crystal, space group, functional, bulk modulus B0 [GPa], experiment
Li2Mn3TiO8, C2/m, r2SCAN+U, 128, -
Mg2C3, C2/m, r²SCAN, 117, "bulk modulus 103 GPa (powder, X-ray diffraction in a diamond anvil cell)"
Fe9Ti3O16, P-1, r2SCAN+U, 168, -
CaLaPt, P4/mmm, r²SCAN, 51, -